Compound  Symmetry  System  Theory  Remark  Volume [Å³ per atom]  measured
Ca2TaO3  Immm  at 8 GPa  PET-OMat-S (machine-learned potential)  -  12  -
V2Ni7  C2/m  -  GGA-PBEsol  doubtful: it relaxed to a cell whose proportions differ from the given one's by over 8%  11  -
BaZrS3  I4/mcm  -  HSE  -  25  -
ordered In0.5Ga0.5As  P3m1  -  PET-OMat-S (machine-learned potential)  -  27  -
Pd5CuCd4  P4/mmm  +3% uniaxial strain along [110]  PET-OMAD-S (machine-learned potential)  -  16  -
ordered Ge0.8Sn0.2S0.2Te0.8  R-3m  at 0.5 GPa  PET-OMAD-S (machine-learned potential)  -  25  -
ordered Ba1.5Sr0.5SiO4  Amm2  -  HSE  -  13  -
CsCl-type CoSi  Pm-3m  -  N12  -  11  -
Sc4RuNi  I422  at 4 GPa  PET-OMat-S (machine-learned potential)  -  19  -
Mn3Co2PtNi2  Fmm2  +2.4% biaxial strain in the (001) plane  r²SCAN  doubtful: it relaxed to a cell whose proportions differ from the given one's by over 8%  13  -
CsVN2  Fd-3m  -  B3LYP  -  18  -
ZnHg3P8  C2/m  +0.75% biaxial strain in the (100) plane  r²SCAN+D3(BJ)  doubtful: a label or description may not fit the structure that was computed  20  -
CaSbTe2F  P4/nmm  -  r²SCAN+D3(BJ)  -  27  -
B2 FeCo  Pm-3m  -  EAM (force field)  -  11  volume 11.66 Å³/atom (diffraction)
La2HfO2  I4/mmm  -  HISS+SOC  -  26  -
MoFe4Au  F-43m  -2% biaxial strain in the (001) plane  EAM (force field)  -  13  -